{"compound": "hexagonal CuMnP", "space_group": "P-62m", "method": "MACE-MPA-0 (machine-learned potential)", "remark": "doubtful: it relaxed to a cell whose proportions differ from the given one's by over 8%", "volume [Å³/atom]": 13}
{"compound": "trigonal Si2Ge5C", "space_group": "P3m1", "method": "DFT-PBE", "volume [Å³/atom]": 20}
{"compound": "hexagonal Fe2Mo", "space_group": "P6_3/mmc", "method": "SevenNet-l3i5 (machine-learned potential)", "formation energy [eV/atom]": -0.1}
{"compound": "orthorhombic Ag2NiGeO4", "space_group": "Pmm2", "method": "DFT-PBEsol", "lattice constant a [Å]": 2.846, "lattice constant b [Å]": 3.763, "lattice constant c [Å]": 8.729, "density [g/cm³]": 7.300, "mean distance to the nearest neighbour [Å]": 2.011, "shortest distance from O to its first shell of neighbours [Å]": 1.849}
{"compound": "trigonal Ga4Te3S", "space_group": "P3m1", "system": "-2% biaxial strain in the (0001) plane", "method": "PET-OMat-S+D3(BJ) (machine-learned potential)", "energy relative to the unstrained cell [meV/atom]": 6.679, "mean in-plane stress, positive in tension [GPa]": -1.993}
{"compound": "tetragonal Na4AsI", "space_group": "I4/mmm", "method": "DFT (LDA)", "formation energy [eV/atom]": -0.6}
{"compound": "SnGeS2Se2", "space_group": "P3m1", "method": "HSE03", "computed band gap [eV]": 0.6}
{"compound": "hexagonal MnIn2TiO6", "space_group": "P-6m2", "method": "DFT-PBEsol", "net magnetic moment [μB/atom]": 0.4}
{"compound": "tetragonal NiPtAg2Cu4", "space_group": "P4/mmm", "system": "-1.2% biaxial strain in the (001) plane", "method": "DFT-PBEsol", "lattice constant a [Å]": 4.213, "lattice constant c [Å]": 11.64, "density [g/cm³]": 11.63, "mean distance to the nearest neighbour [Å]": 2.547, "shortest distance from Pt to its first shell of neighbours [Å]": 2.585, "longest distance from Pt to its first shell of neighbours [Å]": 3.054}
{"compound": "orthorhombic tin monoxide (SnO)", "space_group": "Cmc2_1", "method": "PBE+D3(BJ)", "mean electron effective mass [m_e]": 0.27}
{"compound": "CoBr2", "system": "sheet, +2.4% uniaxial strain along a shortest lattice vector, other dimensions held", "method": "optB88-vdW", "remark": "doubtful: so small a gap may close between the k-points", "computed band gap [eV]": 0.0}
{"compound": "SrRuO3", "space_group": "I4/mcm", "system": "+1% biaxial strain in the (110) plane", "method": "MACE-MPA-0 (machine-learned potential)", "volume [Å³/atom]": 13, "observed": "unstrained SrRuO3 (Pnma): volume 12.08 Å³/atom (diffraction)"}
{"compound": "monoclinic HfSi7C8", "space_group": "Pm", "method": "DFT-PBEsol", "formation energy [eV/atom]": -0.2}
{"compound": "hexagonal titanium monosulfide (TiS)", "space_group": "P6_3/mmc", "method": "MACE-MPA-0 (machine-learned potential)", "volume [Å³/atom]": 15, "observed": "volume 15.18 Å³/atom (diffraction)"}
{"compound": "monoclinic Na2Cr2Al2O7", "space_group": "Cc", "method": "PBE+U", "net magnetic moment [μB/atom]": 0.5}
{"compound": "CoAl7", "space_group": "Pmmm", "system": "+0.5% biaxial strain in the (001) plane", "method": "DFT-PBE", "volume [Å³/atom]": 15}
{"compound": "triclinic In4Al2As5Sb", "space_group": "P1", "method": "DFT-HSE06", "computed band gap [eV]": 0.5}
{"compound": "HfMoN2", "space_group": "P-3m1", "system": "+2% biaxial strain in the (0001) plane", "method": "PET-OMat-S (machine-learned potential)", "volume [Å³/atom]": 11}
{"compound": "hexagonal Ta2CN", "space_group": "P-6m2", "system": "+2.4% uniaxial strain along [0001]", "method": "DFT-PBE", "density of states within about 0.2 eV of the Fermi level [states/eV per atom]": 0.545, "mean Fermi velocity [10⁵ m/s]": 3.747, "energy relative to the unstrained cell [meV/atom]": 14.44, "uniaxial stress, positive in tension [GPa]": 17.03}
{"compound": "hexagonal HfZr3AlN3", "space_group": "P-6m2", "method": "LAK", "remark": "doubtful: it includes the strain energy of another functional's geometry", "formation energy [eV/atom]": -1.5}
{"compound": "trigonal CaZn2P2", "space_group": "P-3m1", "system": "+1.5% biaxial strain in the (11-20) plane, other dimensions held", "method": "DFT-PBEsol", "hole mass (harmonic mean over directions) [m_e]": 0.216, "energy relative to the unstrained cell [meV/atom]": 4.153, "mean in-plane stress, positive in tension [GPa]": 2.526}
{"compound": "rhombohedral CoAg", "space_group": "R-3m", "method": "DFT-PBEsol", "density of states within about 0.2 eV of the Fermi level [states/eV per atom]": 1.134, "mean Fermi velocity [10⁵ m/s]": 3.230, "spin polarisation near the Fermi level [%]": -73.95, "largest spin moment on one atom [μB]": 1.747}
{"compound": "Fe3CoB4", "space_group": "Pm", "system": "-2% uniaxial strain along [001]", "method": "PET-OMat-S (machine-learned potential)", "volume [Å³/atom]": 8}
{"compound": "rhombohedral PZT 50/50 (Pb2ZrTiO6)", "space_group": "R3m", "method": "SevenNet-0 (machine-learned potential)", "energy relative to the Pmm2 structure [meV/atom]": 4.52}